Simulation summary

We ran DFT (r2SCAN) on Ni1 O6 Sr2 Zr1 (R3̄) and found that its energy of formation is -2.72 eV/atom.

When B1 Pt1 (P6₃/mmc) is calculated with DFT (r2SCAN), the energy of formation is 0.03 eV/atom.

We ran DFT (r2SCAN) on H2 Pb1 Sr1 Yb1 (I4mm) and found that its energy of formation is -0.71 eV/atom.

We ran vdW-DF3-opt2 on C2 Th1 (I4/mmm) and found that its energy of formation is -0.31 eV/atom. As measured, C2 Th1 (monoclinic, C2/c) has a formation enthalpy of -122.2 kJ/mol (298 K).

We ran hybrid DFT (HSE06) on In2 O1 (P3̄m1) and found that its energy of formation is -0.57 eV/atom.

We ran DFT (r2SCAN) on C3 Ca2 Li2 O9 (P1) and found that its energy of formation is -2.26 eV/atom.

When Be1 Li1 N1 (P2₁/c) is calculated with r2SCAN+rVV10, the energy of formation is -0.98 eV/atom.

We ran rev-vdW-DF2 on LiI·H₂O (Pmma) and found that its energy of formation is -1.11 eV/atom. In the lab, LiH2IO (Pm-3m) shows a formation enthalpy of -590.5 kJ/mol, or -1.224 eV/atom (powder, 298.15 K, National Bureau of Standards evaluation of thermochemical measurements).

When O2 Pd1 Rb2 (Immm) is calculated with DFT (r2SCAN), the energy of formation is -1.09 eV/atom.

When Ag1 I1 (P6₃/mmc) is calculated with DFT (r2SCAN), the energy of formation is -0.26 eV/atom. Measurements on Ag1 I1 (phase not stated) find a formation enthalpy of -61.84 kJ/mol, or -0.3205 eV/atom (298 K).

When Na1 S2 Ta1 (P6₃/mmc) is calculated with DFT (r2SCAN), the energy of formation is -1.36 eV/atom.

We ran r2SCAN+D4 on Cl2 Lu2 Si1 (R3̄m) and found that its energy of formation is -1.75 eV/atom.